First-principles data

NaNbO3 (space group #15) / r²SCAN / G: 19 GPa / Young's modulus: 51 GPa
Mo3N4 (space group #162) / r²SCAN / atomic volume: 10.7 Å^3/atom
GaSiSbSe (space group R3m) / r2SCAN+rVV10 / calculated density: 4.66 g/cc / decomposition energy (negative if stable): 88 meV atom⁻¹ / E_coh: 3.59 eV atom⁻¹
ordered InAs0.875P0.125 (space group #216) / r2SCAN+rVV10 / net spin moment: 0.00 μB/atom
Ti5Cu8Ga3 (space group #221) / GGA-PBEsol / PBEsol orientation-averaged coefficient of linear thermal expansion α at 300 K in the full quasiharmonic approximation: 14.3 ppm/K / proportion of the positive thermal expansion contribution cancelled by negative-Grüneisen phonons at 300 K in PBEsol: 0.00 %
LaMn2Si2 (space group #139) / r²SCAN / calculated density: 5.48 g/cc / decomposition energy (negative if stable): -80 meV atom⁻¹ / E_coh: 4.58 eV atom⁻¹ / electronic density of states at the Fermi level N(E_F): 0.58 per eV per atom
Fe3O2F5 (space group #14) / r2SCAN+U / magnetization: 0.00 T / ferromagnetic stabilization energy relative to the lowest competing magnetic order: -180 meV per magnetic atom
Li5Fe4Co2As6 (space group P2), double counting: fixed, kelvin: 600 / PBEsol+DMFT at 600 K with a fixed double counting / proportion of states on the magnetic ions at the poorer edge of the DMFT band gap, defined as 0 if the gap is absent or set by a broad band: 0.00 %
RbGdCdSe3 (space group #63) / r2SCAN+rVV10 / spin-spiral energy gain over the lowest collinear state: 0.0 meV per magnetic atom / canting angle from collinear alignment of the spin spiral's closest spins that rotate relative to each other: 0.00 ° / spin-spiral twist rate q: 0 ° per nm
Mn3GeC (space group #140) / r²SCAN / atomic volume: 11.6 Å^3/atom [measured: volume = 11.68 Å³/atom (diffraction)]
Co5Zn4 (space group #139) / r²SCAN / calculated density: 8.67 g/cc / E_coh: 3.25 eV atom⁻¹ / electronic density of states at the Fermi level N(E_F): 0.441 per eV per atom
Ag2S2O5 (space group Cm) / r2SCAN+rVV10 / computed lowest direct bandgap: 2.04 eV